K4GaBr5 in I4, +1% biaxial strain in the (001) plane
functional: WC
energy relative to the unstrained cell: 0.880 meV/atom
mean in-plane stress, positive in tension: 0.387 GPa

Ba5Ta4O15 in P-3m1, #164, +1.6% uniaxial strain along [1-100]
functional: DFT-HSE06
computed band gap: 4.6 eV
measured: unstrained Ba5Ta4O15 (P-3m1): band gap = 3.98 eV (powder, UV-vis diffuse reflectance)

ScTiCu4ZnAl in P4/mmm, #123
functional: PET-OMAD-S (machine-learned potential)
bulk modulus: 118 GPa

AlGa3N3As in Cm
functional: DFT-r2SCAN
volume: 14 Å³/atom

Zr4CN in Cmmm, #65
functional: PET-OMAD-S (machine-learned potential)
lowest optical phonon at the zone centre (negative if imaginary): 38.64 cm⁻¹

BaRh2As in R-3m, #166
functional: DFT-PBEsol
density of states within about 0.2 eV of the Fermi level: 0.402 states/eV per atom
mean Fermi velocity: 4.455 10⁵ m/s
shear modulus (Hill average): 22.47 GPa
Young's modulus (Hill average): 61.41 GPa
elastic constant C11: 153.8 GPa
elastic constant C12: 74.56 GPa

Ti3WPd2 in Cmmm, #65, at 3 GPa
functional: DFT-PBEsol
remark: without LO-TO splitting
highest zone-center phonon frequency: 268 cm-1

Ti2PdPtGe2 in P-4m2, #115
functional: BEEF-vdW
computed band gap: 0.7 eV

FeGaSn in F-43m, #216
functional: DFT-HSE06
remark: not the ground state; doubtful
formation energy: 0.7 eV/atom

fluorite-type PtSn2
functional: DFT-PBEsol
density of states within about 0.2 eV of the Fermi level: 0.338 states/eV per atom
mean Fermi velocity: 9.036 10⁵ m/s

TaAlCu4 in F-43m, #216
functional: DFT-HSE06
formation energy: 0.1 eV/atom

ScAuSn in P63mc, #186
functional: DFT-PBEsol
volume: 21 Å³/atom
measured: ScAuSn (F-43m): volume = 22.04 Å³/atom (diffraction)

ordered AlSeBr0.25Cl0.25I0.5 in P1, #1, on the lattice of Al4Te4BrClI2
functional: rVV10
lowest optical phonon at the zone centre (negative if imaginary): 22.86 cm⁻¹

Zr4RuPd in P4/mmm, #123
functional: revTPSS
density of states within about 0.2 eV of the Fermi level: 0.793 states/eV per atom

Mn3Pb in Pm-3m
functional: r²SCAN+rVV10
remark: not the ground state
net magnetic moment: 3.0 μB/atom

ordered Cd0.5Hg0.5Te0.5Se0.5 in Cm, #8, on the lattice of MgHgTeSe
functional: B1WC
computed smallest direct gap: 0.628 eV